DFT results

cubic AlLaO3 (Pm-3m) by DFT (PBEsol) => volume per atom 10.7 Å³ per atom; vs expt.: volume 11.08 Å³/atom (diffraction)